DFT results

r2SCAN+rVV10 predicts that Tl2BaSnTe4 (space group I-42m) has a modulus of rigidity of 8 GPa and an elastic modulus (E) of 21 GPa.
r²SCAN predicts that EuMoO4 (space group I4_1/a) has a modulus of rigidity of 39 GPa and an elastic modulus (E) of 101 GPa.
r²SCAN gives InGaAl2O6 (space group C2/c) a modulus of rigidity of 66 GPa and an elastic modulus (E) of 168 GPa.
r²SCAN predicts that ZrTi3N4 (space group R-3m) has a modulus of rigidity of 183 GPa and an elastic modulus (E) of 451 GPa.
r²SCAN gives Pd3S4 (space group Fd-3m) a modulus of rigidity of 28 GPa and an elastic modulus (E) of 79 GPa.
r2SCAN+rVV10 gives Sc3SbTe2 (space group Immm) a modulus of rigidity of 38 GPa and an elastic modulus (E) of 96 GPa.
r²SCAN gives Na2Ni(CN)4·3H2O (space group P-1) a modulus of rigidity of 7 GPa and an elastic modulus (E) of 20 GPa.
r²SCAN gives Sc5SbTe4 (space group I4/m) a modulus of rigidity of 34 GPa and an elastic modulus (E) of 87 GPa.
r²SCAN predicts that Sr3AlO4F (space group I4/mcm) has a modulus of rigidity of 61 GPa and an elastic modulus (E) of 153 GPa.
r2SCAN+rVV10 gives SrZnSnSe4 (space group Fdd2) a modulus of rigidity of 20 GPa and an elastic modulus (E) of 50 GPa.
r²SCAN gives half-Heusler TiPtGe (space group F-43m) a modulus of rigidity of 67 GPa and an elastic modulus (E) of 178 GPa.
r²SCAN gives Dy3Ir3Ga8 (space group Immm) a modulus of rigidity of 61 GPa and an elastic modulus (E) of 156 GPa.
r²SCAN predicts that Gd2GeB2O8 (space group P21/c) has a modulus of rigidity of 68 GPa and an elastic modulus (E) of 174 GPa.
r²SCAN gives C40 NbSi2 (space group P6222) a modulus of rigidity of 152 GPa and an elastic modulus (E) of 357 GPa. Measurements on it find a shear modulus of 153.2 GPa (single crystal, resonant ultrasound spectroscopy) and a Young's modulus of 362 GPa.
r²SCAN gives Y3Co2Ge4 (space group C2/m) a modulus of rigidity of 60 GPa and an elastic modulus (E) of 149 GPa.
r2SCAN+rVV10 gives AgPSe (space group Pnma) a modulus of rigidity of 11 GPa and an elastic modulus (E) of 30 GPa.